Calculations on potassium tungsten selenide (K2WSe4) (space group Pnma) with r2SCAN+rVV10 yield a V/N of 30.8 A^3/atom.

Calculations on Tl3HgBr4 (space group P4/mmm) with r2SCAN+rVV10 yield a V/N of 31.9 A^3/atom.

Calculations on AgHS (space group R3m) with r2SCAN yield a V/N of 17.3 A^3/atom.

Calculations on cesium calcium hafnium oxide (Cs2CaHfO4) (space group P21/m) with r2SCAN yield a V/N of 21.7 A^3/atom.

With HSE06, we obtain for MgZnGe2O6 (space group R3) a V/N of 9.8 A^3/atom.

With r2SCAN+rVV10, we obtain for smirnite (Bi2O2(TeO3)) a V/N of 16.3 A^3/atom. When it is measured, the volume is 16.48 Å³/atom (diffraction).

With HSE06+D3, we obtain for In3AsSe3 (space group P3m1) a V/N of 26.5 A^3/atom.

With r2SCAN, we obtain for Be2BC (space group R3m) a V/N of 7.6 A^3/atom.

With r2SCAN+U, we obtain for potassium nickel iron oxide (K2NiFeO4) (space group I-4) a V/N of 15.3 A^3/atom.

Calculations on lithium neodymium titanium oxide (Li6Nd8Ti16O47) (space group Pm) with r2SCAN yield a V/N of 11.7 A^3/atom.

With r2SCAN, we obtain for lead niobium sulfide (PbNbS2) (space group P63/mmc) a V/N of 21.0 A^3/atom.

Calculations on lanthanum thorium platinum silicide (LaThPt2Si2) (space group P-6m2) with PBEsol yield a V/N of 21.3 A^3/atom.